tantalum disilicide (TaSi₂) (P3₂12, no. 153), Mg-on-Ta substitution (Mg(Ta)), 1 in 9 | r²SCAN+rVV10 | substitution energy: 2.82 eV
InLi₂SbSe₄ (100) (I4̄m2, no. 119), 13.9 Å film | DFT-LDA (remark: doubtful: it includes the strain energy of another functional's geometry) | surface energy: 0.40 J/m²
AuCoIn (112̄0) (P3m1, no. 156), 4.4 Å film | HSEsol | net moment: 0.63 μB per atom
Al₈C₃N₄ (R3̄m, no. 166), Si-on-Al substitution (Si(Al)) (next to 3 C), 12.5% Si | r²SCAN+rVV10 | density of states within about 0.4 eV of the Fermi level: 0.121 states/eV per atom
ordered Mg₀.₅Zn₀.₅Te (100) (Pna2₁, no. 33), 11.4 Å film | HSE06 hybrid DFT | theoretical smallest direct gap: 2.945 eV
Ba₆Ni₅O₁₅ (R32, no. 155), Y-on-Ba substitution (Y(Ba)) (8-fold site), 1 in 6 | r2SCAN meta-GGA | net spin moment of the cell: 5 μB | largest spin moment on one atom: 1.844 μB
F₆InMoZn (P312, no. 149) | MACE-MPA-0 (machine-learned potential) | elastic constant C44: 9.47 GPa | Poisson's ratio (Hill average): 0.325 | longitudinal speed of sound in a polycrystal: 3.501 km/s | transverse speed of sound in a polycrystal: 1.781 km/s | elastic Debye temperature: 225.8 K
CGa₂Nb₃ (001) (P4₁32, no. 213), 3.5 Å film | HSE06 hybrid DFT | work function: 3.94 eV
CHf₂Rh₆ (111) (Fm3̄m, no. 225), 18.3 Å film | DFT (PBEsol) | work function: 5.21 eV
Al₃Fe₂ (I4/mmm, no. 139) | MACE-MPA-0 (machine-learned potential) | energy of formation: -0.33 eV per atom
Ir₅Sc₄Ti (P4/mmm, no. 123) | MS-B86bl (remark: doubtful: it includes the strain energy of another functional's geometry) | energy of formation: -0.94 eV per atom
Cd₅MgTe₇Zn (R3m, no. 160), Se-on-Te substitution (Se(Te)) (site 5 of 7), 1 in 21 | MACE-MPA-0+D3(BJ) (machine-learned potential) | substitution energy: -0.57 eV
CuGe₂Sc₂ (C2/m, no. 12) | r²SCAN+SOC | density of states within about 0.4 eV of the Fermi level: 0.534 states/eV per atom
CdO₈Sn₇ (Pmm2, no. 25), 2D sheet, 2 layers | r²SCAN+rVV10 | mean distance to the nearest neighbour: 2.167 Å | height between the outermost atoms: 7.107 Å | mean spacing of the layers: 4.763 Å
H6PNO4 (I-42d), Si substituting for P, 1 in 4 | mBEEF (remark: doubtful: the cell's symmetry or starting geometry may have kept it from a lower structure) | substitution energy: 0.62 eV
As₃Ge₂Mg₂P (C2, no. 5) | r²SCAN0 | theoretical widest gap near the Fermi level: 2.697 eV | theoretical gap between filled and empty levels: 2.697 eV
MoW₆ (101) (I4/mmm, no. 139), 9.4 Å film | MS-PBEl | theoretical band gap: 0.00 eV
AsHf (001) (Cmcm, no. 63), 10.9 Å film | r2SCAN meta-GGA | mean distance to the nearest neighbour: 2.689 Å | distance between the film's outermost nuclei: 8.934 Å | shortest distance between two atoms: 2.572 Å
Fe2GeO5 (Cmcm) | rigid-ion Morse (force field) | volume: 10.6 Å³ per atom
LaRu (P63/mmc) | PET-MAD-S 1.6 (machine-learned potential) | energy of formation: -0.15 eV per atom
C₂Fe₂La (010) (Fddd, no. 70), 6.4 Å film | r2SCAN meta-GGA | surface energy: 1.50 J/m²
GeIr₂LaSi (I4mm, no. 107), neutral Ir-on-Si antisite defect (Ir(Si)), 25-atom cell | DFT (PBEsol) | density of states within about 0.4 eV of the Fermi level: 0.431 states/eV per atom
CsKCdPb (Ama2) | DFT (PBEsol) | bulk modulus: 12 GPa
MgS (F-43m) | SCAN | volume: 22.6 Å³ per atom [observed: MgS (Fm-3m): volume 17.61 Å³/atom (diffraction)]